[EAM (force field)] tetragonal FeNi3Al4 (space group P4/mmm, No. 123): atomic volume = 13 A^3/atom
[r2SCAN meta-GGA] tetragonal Na2Bi2O2SSe (space group P4mm, No. 99): atomic volume = 19 A^3/atom
[HSE06 hybrid DFT] monoclinic Y4HfZrZn6 (space group C2/m, No. 12): atomic volume = 21 A^3/atom
[r2SCAN meta-GGA] rhombohedral ScCd3AlO6 (space group R3m, No. 160), at 12 GPa: atomic volume = 12 A^3/atom
[r2SCAN meta-GGA] Ca2MoSeO8 (space group I-4): atomic volume = 13 A^3/atom
[HISS] tetragonal Ta2PdSb3 (space group P-4m2, No. 115): atomic volume = 20 A^3/atom
[PET-OMAD-S (machine-learned potential)] rhombohedral In2Ga5As6Sb (space group R3m, No. 160): atomic volume = 25 A^3/atom
[PET-MAD-S 1.6+D3(BJ) (machine-learned potential)] t-Se, at 6 GPa: atomic volume = 22 A^3/atom; vs measured: Se (P3221) at ambient pressure: volume 27.10 Å³/atom (diffraction)
[r2SCAN meta-GGA] monoclinic Al2Ga2GeAs2Se (space group C2, No. 5): atomic volume = 23 A^3/atom
[PET-OMAD-S (machine-learned potential)] triclinic BaAg2SiS3Se (space group P1, No. 1): atomic volume = 23 A^3/atom
[DFT (PBEsol)] cubic ZrNb3C4 (space group Pm-3m, No. 221): atomic volume = 11 A^3/atom
[PET-OMat-S (machine-learned potential)] orthorhombic CaZnGe (space group Cmcm, No. 63): atomic volume = 22 A^3/atom
[AM05] La2YTi (space group Pmmm): atomic volume = 29 A^3/atom
[r2SCAN meta-GGA] orthorhombic Zr2MnVPt4 (space group Cmmm, No. 65): atomic volume = 16 A^3/atom
[DFT (PBEsol)] Mo2AlC MAX phase (space group P63/mmc, No. 194): atomic volume = 13 A^3/atom
[HSE06 hybrid DFT] trigonal Cu3O (space group P-31m, No. 162): atomic volume = 11 A^3/atom
[r2SCAN meta-GGA] GaAs (space group P42/mnm), +2.4% biaxial strain in the (001) plane: atomic volume = 25 A^3/atom; vs measured: unstrained GaAs (F-43m): volume 22.59 Å³/atom (diffraction)
[r2SCAN-L] cubic ZrV3C4 (space group Pm-3m, No. 221): atomic volume = 10 A^3/atom
[HISS+SOC] orthorhombic HgZn3Se4 (space group Amm2, No. 38): atomic volume = 24 A^3/atom
[PET-OMAD-S (machine-learned potential)] orthorhombic InGaPSb (space group Pmm2, No. 25): atomic volume = 27 A^3/atom
[DFT (PBEsol)] triclinic Mn2As5P3 (space group P1, No. 1): atomic volume = 16 A^3/atom
[DFT (PBEsol)] monoclinic La2Ag3Al (space group Cm, No. 8): atomic volume = 23 A^3/atom
[HSE06 hybrid DFT] TaV2Pd2 (space group Fmmm): atomic volume = 15 A^3/atom
[PET-MAD-S 1.6 (machine-learned potential)] tetragonal Ga4NPAs2 (space group P-42m, No. 111): atomic volume = 19 A^3/atom
[r2SCAN+D3(BJ)] monoclinic Ba4RhAsBrCl (space group P2/m, No. 10): atomic volume = 35 A^3/atom
[r2SCAN+SOC] tetragonal Ca4Ir2InGaN2 (space group I4/mmm, No. 139): atomic volume = 19 A^3/atom
[rVV10] orthorhombic Tl2O2ClI (space group Pmm2, No. 25), (001) plane strained biaxially by +1.2%: atomic volume = 25 A^3/atom
[r2SCAN meta-GGA] spinel ZnGa2O4 (space group Fd-3m, No. 227), uniaxial strain ε = +1.5% along [110]: atomic volume = 10 A^3/atom
[SevenNet-0 (machine-learned potential)] CdP2 (space group Pna21): atomic volume = 24 A^3/atom; vs measured: volume 23.07 Å³/atom (diffraction)
[DFT (PBEsol)] KAgSe (space group P4/nmm): atomic volume = 25 A^3/atom; vs measured: volume 25.84 Å³/atom (diffraction)
[DFT (PBEsol)] HfTiAu2 (space group P4mm): atomic volume = 18 A^3/atom
[PET-OMat-S (machine-learned potential)] fcc Au, uniaxial strain ε = -0.75% along [111]: atomic volume = 18 A^3/atom; vs measured: unstrained Au (Fm-3m): volume 16.96 Å³/atom (diffraction)